Computed values

| compound | space group | case | method | remark | result | observed |
|---|---|---|---|---|---|---|
| L11 PtPd | R-3m | -3% biaxial strain in the (0001) plane | PET-OMat-S (machine-learned potential) | - | V/N 14.9 Å3/atom | - |
| In3GaAs4 | P-43m | on the lattice of In3GaP4 | HSE06 | - | calculated Eg^dir 1.346 eV | unstrained In3GaAs4 (alloy, F-43m): band gap 0.57 eV (13 K, photoluminescence) |
| 4H-germanium carbide | - | started as P63mc (form 1) | revPBE | doubtful: it includes the strain energy of another functional's geometry | ΔE relative to R-3m -74.45 meV per atom | - |
| silicon(IV) oxide | Cc | -1.2% uniaxial strain along [010] | r2SCAN | - | distance from Si to its farthest first-shell neighbor 1.616 Å; strain averaged over the two transverse directions -0.130 % | - |